DFT results

| formula | symmetry | system | functional | remark | volume [Å^3/atom] | experimental value |
|---|---|---|---|---|---|---|
| antifluorite lithium telluride | Fm-3m, no. 225 | [111] axis strained uniaxially by -1.2% | PBE+D3 | doubtful | 17.0 | unstrained Li2Te (Fm-3m): volume = 22.93 Å³/atom (diffraction) |
| NbWGe4 | P4/mmm | - | MACE-MPA-0 (machine-learned potential) | - | 16.0 | - |
| rhombohedral germanium monotelluride | - | -1% equibiaxial strain in (0001) | r²SCAN | - | 27.7 | unstrained GeTe (Fm-3m): volume = 27.27 Å³/atom (diffraction) |
| rocksalt tantalum monocarbide | Fm-3m, no. 225 | at 8 gigapascals | PBE | - | 11.0 | TaC (Fm-3m) at ambient pressure: volume = 11.04 Å³/atom (diffraction) |
| C | R-3m | -3% biaxial strain in the (0001) plane | GFN1-xTB (tight binding) | - | 8.2 | unstrained C (Fd-3m): volume = 5.67 Å³/atom (303 K, diffraction) |
| CGe2Si | P-4m2, no. 115 | [001] axis strained uniaxially by -1% | r²SCAN | - | 16.3 | - |
| CaGaHSi | P3m1, no. 156 | - | PBEsol | - | 16.5 | volume = 17.26 Å³/atom (diffraction) |
| AgTi | P4/nmm, no. 129 | - | AM05 | - | 16.4 | AgTi (P4/mmm): volume = 17.17 Å³/atom (diffraction) |
| LiAlSi | F-43m | - | MACE-MPA-0 (machine-learned potential) | - | 17.2 | volume = 17.38 Å³/atom (diffraction) |
| B2NP | Amm2, no. 38 | [100] axis strained uniaxially by -4.5% | LDA | - | 10.0 | - |
| cubic perovskite potassium magnesium trifluoride | - | - | r²SCAN | - | 12.5 | volume = 12.67 Å³/atom (diffraction) |
| 2H-silicon carbide | P63mc, no. 186 | - | Tersoff (force field) | - | 9.8 | volume = 10.34 Å³/atom (diffraction) |
| AlMo2Ti | P4/mmm, no. 123 | - | PBEsol | - | 15.4 | - |
| AlB2-type vanadium diboride | P6/mmm, no. 191 | - | PBE | - | 7.9 | volume = 7.93 Å³/atom (295 K, diffraction) |
| rock-salt LaS | Fm-3m | -0.8% biaxial strain in the (001) plane | PET-OMat-S (machine-learned potential) | - | 25.0 | unstrained LaS (Fm-3m): volume = 25.08 Å³/atom (diffraction) |
| Ti3NbN4 | P4/mmm | - | r2SCAN+D3(BJ)-ATM | - | 9.8 | - |
| AlB2-type yttrium diboride | P6/mmm, no. 191 | at 12 gigapascals | PBE | - | 11.4 | YB2 (P6/mmm) at ambient pressure: volume = 12.12 Å³/atom (diffraction) |
| HfPtSi | F-43m | +1.5% biaxial strain in the (111) plane | PBEsol | - | 18.8 | unstrained HfPtSi (Pnma): volume = 15.91 Å³/atom (diffraction) |
| KLaS2 | R-3m | - | PBEsol | - | 28.1 | volume = 28.79 Å³/atom (300 K, diffraction) |
| rocksalt calcium sulphide | Fm-3m, no. 225 | at 1 gigapascals | PBEsol | - | 22.0 | CaS (Fm-3m) at ambient pressure: volume = 23.03 Å³/atom (diffraction) |
| zincblende mercuric telluride | - | at 2 gigapascals | PBEsol+D3(BJ) | - | 32.0 | HgTe (F-43m) at ambient pressure: volume = 33.70 Å³/atom (diffraction) |
| Cd2SSe | P-4m2, no. 115 | - | PBEsol | - | 26.5 | - |
| Al3Cu2 | P-3m1, no. 164 | +2% equibiaxial strain in (0001) | PET-MAD-S 1.6 (machine-learned potential) | - | 15.1 | - |
| AlCNb2 MAX phase | - | - | PET-MAD-S 1.6 (machine-learned potential) | - | 14.5 | - |